Cu2GaAsSe4 in I-4
functional: DFT (PBEsol)
volume per atom: 23 Å3/atom

InAsS in C2/m, no. 12
functional: rev-vdW-DF2
volume per atom: 26 Å3/atom

Mo2Se3Te in Cm, no. 8
functional: rVV10
volume per atom: 23 Å3/atom

SnNi2Co in P4/mmm, no. 123
functional: SevenNet-l3i5 (machine-learned potential)
volume per atom: 13 Å3/atom

SnFeAgSe4 in Imma, no. 74
functional: hybrid DFT (HSE06)
volume per atom: 23 Å3/atom

InAu in P21/m, no. 11
functional: optPBE-vdW
volume per atom: 22 Å3/atom

elemental bromine (Br) in C2/m, no. 12, at 6 GPa
functional: DFT (LDA)
volume per atom: 24 Å3/atom
experimental value: Br (Cmce) at ambient pressure: volume = 32.99 Å³/atom (170 K, diffraction)

NaAg2AlCl6 in R3, +1.6% biaxial strain in the (10-10) plane
functional: PET-MAD-S 1.6 (machine-learned potential)
volume per atom: 23 Å3/atom

beryllium monoxide (BeO) in Fm-3m, no. 225
functional: Hartree-Fock
volume per atom: 6 Å3/atom
experimental value: BeO (P63mc): volume = 6.90 Å³/atom (diffraction)

V4Zr4SiGe3 in Pm, no. 6
functional: PET-OMAD-S (machine-learned potential)
volume per atom: 16 Å3/atom

Ge3SnSe2Te2 in P4mm, no. 99, -0.8% uniaxial strain along [110]
functional: PET-OMat-S (machine-learned potential)
volume per atom: 27 Å3/atom

Cu4B4TeSSe6 in P1
functional: PET-OMAD-S (machine-learned potential)
volume per atom: 17 Å3/atom

CuLaO3 in Ama2, no. 40
functional: SevenNet-l3i5 (machine-learned potential)
volume per atom: 14 Å3/atom
experimental value: CuLaO3 (P4/mmm): volume = 11.59 Å³/atom (diffraction)

PdGe3 in Pmmn, no. 59
functional: DFT (r2SCAN)
volume per atom: 18 Å3/atom

InSiGe2C3N in Pm, no. 6
functional: PET-MAD-S 1.6+D3(BJ) (machine-learned potential)
volume per atom: 12 Å3/atom

AuPd3Lu in P1, no. 1
functional: PET-OMAD-S (machine-learned potential)
volume per atom: 17 Å3/atom

C6H6S6 in P21/c, no. 14, at 1.5 GPa
functional: r²SCAN+D3(BJ)
volume per atom: 12 Å3/atom
experimental value: C6H6S6 (P21/c) at ambient pressure: volume = 14.51 Å³/atom (293 K, diffraction)

Hf4Si2CN in P-3m1
functional: optB88-vdW
volume per atom: 15 Å3/atom

Ti3VO8 in C222
functional: PET-OMat-S (machine-learned potential)
volume per atom: 12 Å3/atom

CrWFe10 in Cm
functional: PET-OMat-S (machine-learned potential)
volume per atom: 11 Å3/atom

Ti2Nb2B3 in R-3m
functional: MACE-MPA-0 (machine-learned potential)
volume per atom: 13 Å3/atom

Pd8SbP2 in C2/m, no. 12, +0.75% biaxial strain in the (100) plane
functional: DFT (r2SCAN)
volume per atom: 15 Å3/atom

La3AsS3 in P21/m, no. 11, -1.6% uniaxial strain along [001]
functional: DFT (PBEsol)
volume per atom: 28 Å3/atom

RhCo2W in I4/mmm, no. 139, at 5 GPa
functional: PET-OMat-S (machine-learned potential)
volume per atom: 13 Å3/atom